Simulation summary

crystal & space group & system & theory & remark & result & expt. \\
\hline
ordered GeS0.25Se0.75 & No. 123 & - & revTPSS & - & V/N 21 Å³/atom & - \\
BiSbSeTe2 & No. 160 & - & DFT (LDA) & - & ΔHf -0.2 eV atom⁻¹ & - \\
AlB3N2P2 & No. 156 & at 1.5 GPa & r2SCAN+rVV10 & - & density of states within about 0.2 eV of the Fermi energy 0.150 states/eV per atom & - \\
NaYS2 & R-3m & - & DFT-PBEsol & - & computed smallest direct gap 2.977 eV & - \\
Zn4S3O & No. 8 & -2.4% biaxial strain in the (010) plane & DFT-PBEsol & - & conduction-band effective mass 0.17 m_0 & - \\
Cs2MoTlF6 & No. 225 & - & PW91 & - & conduction-band effective mass 0.60 m_0 & - \\
wurtzite CdTe & P63mc & +2.25% shear strain between [0001] and [1-100] & PBE0 & - & computed smallest direct gap 1.938 eV & CdTe (P63mc): band gap = 1.47 eV (film, UV-Vis absorption) \\
CoAuAg2 & No. 25 & - & optB88-vdW & - & density of states within about 0.2 eV of the Fermi energy 1.020 states/eV per atom; DOS spin polarization near EF -73.54 %; highest spin magnetic moment among all atomic sites 1.789 μB & - \\
WMoS3O & No. 1 & - & DFT (LDA) & doubtful: it includes the strain energy of another functional's geometry & energy relative to the Amm2 ordering -69.65 meV per atom & - \\
HfWN2 & No. 174 & -0.75% biaxial strain in the (0001) plane & DFT-PBE & - & lattice strain Δd/d0 of the (0001) planes 0.376 % & - \\
Ta2TiCo9 & No. 164 & +2.4% uniaxial strain along [0001] & vdW-DF-cx & - & density of states within about 0.4 eV of the Fermi energy 1.256 states/eV per atom & - \\
Pb2MoO5 & No. 12 & -2% uniaxial strain along [010] & LAK & - & conduction-band effective mass 1.00 m_0 & - \\
beta-Sn3N4 & - & - & PET-MAD-S 1.6 (machine-learned potential) & - & softest optical mode frequency at q = 0 (negative if unstable) 41.96 cm⁻¹ & - \\
ordered Hf0.5Zr0.5Se2 & No. 119 & at 4.5 GPa & DFT-PBE & - & computed bandgap 0.0 eV & - \\
Pb5OS4 & I4/mmm & - & SCAN & doubtful: it includes the strain energy of another functional's geometry & ΔHf -0.6 eV atom⁻¹ & - \\
Pt2Mo-type VNi2 & No. 71 & -2% uniaxial strain along [100] & DFT-PBEsol & - & density of states within about 0.2 eV of the Fermi energy 0.811 states/eV per atom; average electron speed at the Fermi level 3.706 10⁵ m/s; ΔE vs. the undeformed cell 3.351 meV per atom; stress along the uniaxial loading direction (positive for tension) -5.210 GPa & - \\